DFT results

Compound & Space group & Case & Functional & Remark & Result & experiment \\
\hline
2H-SiC & P63mc & at 5 GPa & DFT-PBE & - & computed minimum direct band gap 3.984 eV & SiC (3C, F-43m) at ambient pressure: smallest direct gap 5.8 eV (X5v-X1c critical point transition, assigned with band calculation, reflectivity) \\
Ge₇C & Cm & - & DFT-r2SCAN & doubtful: it includes the strain energy of another functional's geometry & formation enthalpy 0.3 eV per atom & - \\
LiNbO3-type magnesium metasilicate & - & [0001] axis strained uniaxially by +1.5% & MACE-MPA-0 (machine-learned potential) & - & E_strained − E_unstrained 1.979 meV per atom; uniaxial stress (tension positive) 4.841 GPa & - \\
lanarkite-type lead oxymolybdate & - & [010] axis strained uniaxially by +1% & DFT (LDA) & - & mean atomic volume 16 Å³/atom & unstrained Pb2MoO5 (C2/m): volume 17.19 Å³/atom (293 K, diffraction) \\
sillimanite (Al₂SiO₅) & Pnma & under biaxial strain of -0.8% in the (100) plane & MACE-MPA-0 (machine-learned potential) & - & E_strained − E_unstrained 1.303 meV per atom; ⟨σ∥⟩ (tension positive) -2.456 GPa & - \\
Hf₂Zr₂TiN₅ & Immm & under biaxial strain of -3% in the (010) plane & DFT-PBEsol & - & D(E) averaged from about 0.2 eV below to about 0.2 eV above EF 0.307 states/eV per atom; E_strained − E_unstrained 46.59 meV per atom; ⟨σ∥⟩ (tension positive) -23.90 GPa & - \\
Sn₂GeSiO₈ & C2/m & - & DFT-PBE & - & lattice constant a 9.169 Å; unit cell dimension b 6.068 Å; length of lattice vector c 4.605 Å; crystallographic density Dx 6.043 g/cm³; ⟨dNN⟩ 1.879 Å; β (conventional cell) 91.19 degrees & - \\
n = 3 Ruddlesden–Popper Sr₄Ti₃O₁₀ & - & [100] axis strained uniaxially by +0.8% & rigid-ion Morse (force field) & - & E_strained − E_unstrained 0.396 meV per atom; uniaxial stress (tension positive) 1.222 GPa & - \\
Li₂GeMoO₆ & R3̄ & P = 6 GPa & DFT-r2SCAN & - & reciprocal of the direction-averaged inverse hole effective mass 1.851 m_e & - \\
Ru2Mo & P-3m1 & - & DFT-PBEsol & - & computed band gap Eg 0.0 eV & - \\
MoSeTe & P6₃mc & - & TPSS & - & electron effective mass 0.52 m_e & - \\
Ga₂Al₂N₃Sb & Pm & - & DFT-PBEsol & - & mean atomic volume 16 Å³/atom & - \\
ordered AlP₀.₈As₀.₂ & Cm & - & GFN1-xTB (tight binding) & without LO-TO splitting & highest optical phonon frequency at Γ 401 cm-1 & - \\
CuAu-ordered In₀.₅Ga₀.₅Sb & P4̄m2 & under biaxial strain of +0.5% in the (001) plane & DFT (LDA) & - & (001) out-of-plane strain -0.520 % & - \\
brucite MgH₂O₂ & - & +4.5% [0001]/[11̄00] shear strain & MACE-MPA-0+D3(BJ) (machine-learned potential) & - & E_strained − E_unstrained 1.501 meV per atom; σ_shear 1.228 GPa & - \\
γ-tellurium(IV) oxide & - & under biaxial strain of -1.5% in the (001) plane & DFT-PBE & - & computed minimum direct band gap 3.124 eV & unstrained TeO2 (alpha-TeO2 (paratellurite), P41212): smallest direct gap 3.79 eV (powder, diffuse reflectance spectroscopy) \\
ordered Si₀.₅Ge₀.₅O₂ & Cmmm & in the SiSnO₄ lattice & r2SCAN+D3(BJ) & - & computed minimum direct band gap 2.037 eV & - \\
GeZrO4 & R-3m & - & DFT-PBEsol & - & mean atomic volume 10 Å³/atom & GeZrO4 (I41/a): volume 10.41 Å³/atom (diffraction) \\
Ga₈SnGeO₁₆ & P1̄ & under biaxial strain of -2% in the (010) plane & DFT-r2SCAN & doubtful & reciprocal of the direction-averaged inverse hole effective mass 3.182 m_e & - \\
MgAg₂ & Cmcm & P = 12 GPa & MACE-MPA-0 (machine-learned potential) & - & mean atomic volume 16 Å³/atom & - \\
Mn₇NiCr₄O₁₆ & C222 & - & PBE+U & - & mean atomic volume 11 Å³/atom & - \\
Ge5Si9 & C2 & +1.6% biaxial strain in the (001) plane & DFT-PBE & - & computed minimum direct band gap 0.801 eV & - \\
ordered NiGe₀.₂₅Si₀.₇₅ & R3 & under biaxial strain of -0.75% in the (101̄0) plane & DFT-PBE & - & mean atomic volume 12 Å³/atom & - \\
molybdenum(IV) selenide (MoSe₂) & - & nanosheet & DFT-r2SCAN & - & EA 4.0 eV & - \\
TiOHCl & Pmm2 & -0.8% biaxial strain in the (001) plane & DFT-PBEsol & - & magnetic moment 0.2 Bohr magnetons per atom & - \\
ordered Hf₀.₇₅Zr₀.₂₅O₂ & Cmmm & - & HSE06@PBE & - & computed minimum direct band gap 5.383 eV & - \\
Au₂TiMoO₆ & P4/mmm & - & DFT-PBE & without LO-TO splitting & highest optical phonon frequency at Γ 709 cm-1 & - \\
GaTaTe₄ & P2/m & in the GaVTe₄ lattice & PBE+D3(BJ) & - & ⟨dNN⟩ 2.777 Å; average Ta-site bond length (6 nearest neighbors) 2.767 Å & - \\
C5HfN8 & I-4 & - & PET-OMat-S (machine-learned potential) & - & elastic constant C11 136.2 GPa; elastic constant C12 163.6 GPa; elastic constant C13 84.16 GPa; elastic constant C33 421.8 GPa; elastic constant C44 47.66 GPa & - \\
SrBiNO₂ & I4/mcm & P = 7.5 GPa & DFT-PBEsol & - & relative volume change -5.848 % & - \\
NbWS3Se & P3m1 & +1% uniaxial strain along [11-20] & PBE+D3(BJ) & - & strain averaged over the two transverse directions -0.183 % & - \\
t-zirconium(IV) oxide & - & - & optB88-vdW & - & mean atomic volume 12 Å³/atom & volume 11.13 Å³/atom (diffraction) \\